DFT results

hexagonal Cs2I3O8(IO3) (P63) | DFT-HSE06 | volume 19.1 Å³ per atom; vs expt.: Cs2I3O8(IO3) (P21/c): volume 19.29 Å³/atom (293 K, diffraction)
GeAs2 (Pbam), temperature: 300 | HSE06+D3 | lattice thermal conductivity in its best direction at 300 K by the Boltzmann equation in HSE06 23.22 W/(m K) | mean lattice thermal conductivity with one isotope of each element at 300 K by the Boltzmann equation in HSE06 9.84 W/(m K) | share of the heat-carrying phonons' scattering that is by four-phonon collisions at 300 K by the Boltzmann equation in HSE06 7.0 % | free path beyond which half of the heat is carried at 300 K by the Boltzmann equation in HSE06 45.0 nm | lattice thermal conductivity along a at 300 K by the Boltzmann equation in HSE06 3.28 W/(m K) | lattice thermal conductivity along b at 300 K by the Boltzmann equation in HSE06 1.68 W/(m K)
orthorhombic Os2Sn3 (Pbcn) | DFT-r2SCAN | bulk modulus 162 GPa
sarcopside-type Ni3(PO4)2 (P21/c) | r2SCAN+U | bulk modulus 113 GPa
orthorhombic Y6Ni2Rh (Immm) | DFT-r2SCAN | theoretical band gap 0.00 eV
Tl2Ti2O5 (C2/m), temperature: 300, mass of: Tl, mass: 85.5 | Boltzmann equation in r2SCAN, with Tl's mass set to 85.5 | mean width of the phonons, as a share of their frequency, at 300 K by the Boltzmann equation in r2SCAN, with one element's mass changed 10.98 %
Co4ZnGa11 (P2/m) | DFT-PBEsol | formation energy -0.29 eV per atom
MgS (F-43m) | HISS | theoretical band gap by HISS 5.14 eV | theoretical excess of the least direct gap over the band gap by HISS 0.00 eV
rhombohedral YHfN2 (R-3m) | DFT-r2SCAN | root-mean-square Fermi velocity 9.72 10⁵ m/s | plasma frequency along a 6.13 eV | plasma frequency along b 6.13 eV | plasma frequency along c 6.84 eV
tetragonal NbCuSi2 (P4/nmm) | DFT-PBEsol | phonon-limited resistivity at 300 K 25.5 μΩ cm
orthorhombic Y12Cu5Sn (Immm) | DFT-r2SCAN | formation energy -0.25 eV per atom
Sb3Te2 (P-3m1), (0001) surface | DFT-r2SCAN | surface energy 0.07 J/m²